Calculated properties

Compound & Symmetry & Case & measured & Functional & Remark & Result \\
\hline
WRu3O8 (tungsten ruthenium oxide) & No. 12 & pressure: 5 GPa & - & PBEsol & - & mean density of states in a window of roughly ±0.4 eV centred on EF 0.542 states/eV per atom \\
intermetallic TiNb11 & No. 65 & uniaxial strain ε = -2% along [100] & - & r2SCAN+SOC & - & mean density of states in a window of roughly ±0.4 eV centred on EF 1.399 states/eV per atom \\
intermetallic Pt3Pd2In & No. 70 & -2% isotropic strain within the (001) plane & - & TASK & - & mean density of states in a window of roughly ±0.4 eV centred on EF 0.763 states/eV per atom \\
La2Mn17 & R-3m & - & - & PBEsol & doubtful & mean density of states in a window of roughly ±0.4 eV centred on EF 1.181 states/eV per atom; electron spin polarization in an energy window around EF 1.02 %; G_Hill 67.91 GPa; Young's modulus E in the Hill approximation 176.6 GPa; elastic stiffness c11 239.7 GPa; elastic stiffness c12 101.3 GPa \\
SrPt4O8 (strontium platinum oxide) & No. 166 & - & - & PBEsol & doubtful: the cells may be in different spin or electronic states, so their differences needn't come from the stated change & mean density of states in a window of roughly ±0.4 eV centred on EF 0.706 states/eV per atom \\
TiRuSi (titanium ruthenium silicide) & No. 62 & - & - & AM05 & doubtful: the average over energy may be far from the value at the Fermi level itself, and can even change the other way & mean density of states in a window of roughly ±0.4 eV centred on EF 0.586 states/eV per atom \\
Zr4AlIn & Pm & - & - & HSE12s & - & mean density of states in a window of roughly ±0.4 eV centred on EF 0.770 states/eV per atom \\
KVO2 (potassium vanadium oxide) & No. 12 & same cell size and shape as KCrO2 & - & vdW-DF2 & - & mean density of states in a window of roughly ±0.4 eV centred on EF 0.697 states/eV per atom; highest spin magnetic moment among all atomic sites 1.610 Bohr magnetons \\
AuSbAs & No. 198 & pressure: 2 GPa & - & r2SCAN & - & mean density of states in a window of roughly ±0.4 eV centred on EF 0.379 states/eV per atom \\
Sc3Hf2ZrRu3Ir3 & Imm2 & - & - & BEEF-vdW & - & mean density of states in a window of roughly ±0.4 eV centred on EF 0.344 states/eV per atom \\
intermetallic GdScCu4 & No. 51 & - & - & HSE06 & - & mean density of states in a window of roughly ±0.4 eV centred on EF 0.524 states/eV per atom; electron spin polarization in an energy window around EF 4.15 %; highest spin magnetic moment among all atomic sites 7.167 Bohr magnetons \\
SrCa3Ir2Ag2N2 & No. 51 & - & - & WC & - & mean density of states in a window of roughly ±0.4 eV centred on EF 0.383 states/eV per atom \\
Ga2SbNAs2 & No. 156 & same cell size and shape as Ga2AlNAs2 & - & HSE06 & - & mean density of states in a window of roughly ±0.4 eV centred on EF 0.286 states/eV per atom \\
intermetallic CrAu4 & No. 87 & parallel spin configuration & CrAu4 (Au4X structure, I4/m): ordered moment = 3.2 μB (for Cr, literature magnetic measurement) & r2SCAN & - & mean density of states in a window of roughly ±0.4 eV centred on EF 0.442 states/eV per atom; electron spin polarization in an energy window around EF 36.74 %; highest spin magnetic moment among all atomic sites 3.801 Bohr magnetons \\
WHfS2Te2 & No. 164 & -1% isotropic strain within the (0001) plane & - & HSE06+D3(BJ) & - & mean density of states in a window of roughly ±0.4 eV centred on EF 0.344 states/eV per atom \\
Ga6NPAs4 & No. 6 & - & - & r2SCAN & - & mean density of states in a window of roughly ±0.4 eV centred on EF 0.021 states/eV per atom \\